Computed values

Hg2SeS (P-4m2), -1.2% biaxial strain in the (100) plane | LDA | lattice constant c 5.893 Å | density 8.121 g/cm³ | mean distance to the nearest neighbour 2.551 Å | shortest distance from Hg to its first shell of neighbours 2.530 Å | longest distance from Hg to its first shell of neighbours 2.618 Å | strain normal to the (100) plane 1.315 %
K2PtC2 (P-3m1) | PBE (remark: without LO-TO splitting) | highest zone-center phonon 1782 cm⁻¹; vs observed: highest zone-centre phonon 1840 cm⁻¹ (powder, Raman)